Calculated properties

We ran MACE-MPA-0 (machine-learned potential) on YSc2In2N5 (Cm) and found that its compression modulus is 165 GPa.

We ran LDA on Mg4HgO5 (Immm) and found that its compression modulus is 164 GPa.

When hcp Au (P63/mmc) is calculated with LDA, the compression modulus is 212 GPa. Experimentally, Au (fcc, Fm-3m) has a bulk modulus of 167 GPa (298 K).

We ran PET-OMAD-S (machine-learned potential) on InAl2P3 (P3m1) and found that its compression modulus is 76 GPa.

We ran PET-OMat-S (machine-learned potential) on RbYCr2O6 (P4/mmm) and found that its compression modulus is 150 GPa.

When Y2MnFeO6 (P-6m2) is calculated with PET-OMat-S (machine-learned potential) (remark: not the ground state), the compression modulus is 156 GPa.

When MgZnSiO4 (I212121) is calculated with MACE-MPA-0 (machine-learned potential), the compression modulus is 112 GPa.

We ran MACE-MPA-0 (machine-learned potential) on Fe4Co3Ni (Cmmm) and found that its compression modulus is 196 GPa.

We ran PBE on GaAl2N3 (P3m1) and found that its compression modulus is 186 GPa.

We ran PBE on HgCd3S3Se (P3m1) and found that its compression modulus is 50 GPa.

When NaAgNb2O6 (R3) is calculated with SevenNet-l3i5 (machine-learned potential), the compression modulus is 105 GPa.

When NaAsSe2 (R-3m) is calculated with SevenNet-l3i5+D3(BJ) (machine-learned potential), the compression modulus is 45 GPa.

We ran PBEsol on Y2Sc5AlN8 (P4/mmm) and found that its compression modulus is 199 GPa.

When SiGe (P63/mmc) is calculated with GFN1-xTB (tight binding), the compression modulus is 105 GPa.

We ran PET-MAD-S 1.6 (machine-learned potential) on Ta3NbC4 (I4/mmm) and found that its compression modulus is 252 GPa.

We ran MACE-MPA-0 (machine-learned potential) on YSbO4 (I41/amd) and found that its compression modulus is 117 GPa.

We ran PBEsol on Sn2GeSi (P-4m2) and found that its compression modulus is 57 GPa.

We ran MACE-MPA-0 (machine-learned potential) on Ga5ScN6 (R3) and found that its compression modulus is 149 GPa.

When Sr2ZrTiO6 (Amm2) is calculated with rigid-ion Morse (force field) (remark: doubtful), the compression modulus is 175 GPa.

When HfZn (Pm-3m) is calculated with r²SCAN, the compression modulus is 126 GPa.

We ran SevenNet-l3i5 (machine-learned potential) on Al4P3N (P-43m) and found that its compression modulus is 105 GPa.

We ran PBEsol on β-LiPb (Pm-3m) and found that its compression modulus is 36 GPa.

When Ca3SiSe (Imma) is calculated with r²SCAN, the compression modulus is 35 GPa.

When AlInN2 (P4/nmm) is calculated with PBE, the compression modulus is 178 GPa.

We ran PBE on NiSi (P63/mmc) (started as NiAs type) and found that its compression modulus is 164 GPa. In the lab, NiSi (Pnma) shows a bulk modulus of 165 GPa (powder, 300 K, synchrotron X-ray diffraction in a diamond anvil cell).

We ran PBEsol on GaAl2As3 (I-4m2) and found that its compression modulus is 71 GPa.

We ran LDA on Ga3PAs2 (Imm2) (on the lattice of In3PAs2) and found that its compression modulus is 22 GPa.

We ran PET-MAD-S 1.6 (machine-learned potential) on Ir4Ga3Si (Im-3m) and found that its compression modulus is 204 GPa.

We ran LDA on TiSi3Ge4 (P-43m) and found that its compression modulus is 77 GPa.

When MnCo3 (P4/mmm) is calculated with SevenNet-l3i5 (machine-learned potential), the compression modulus is 473 GPa.

We ran PBE on HfGeO4 (P21/c) and found that its compression modulus is 204 GPa. As measured, HfGeO4 (I41/a) has a bulk modulus of 242 GPa.

We ran GFN1-xTB (tight binding) on rock-salt TiN (Fm-3m) and found that its compression modulus is 238 GPa. Measurements on it find a bulk modulus of 318 GPa (rock-salt).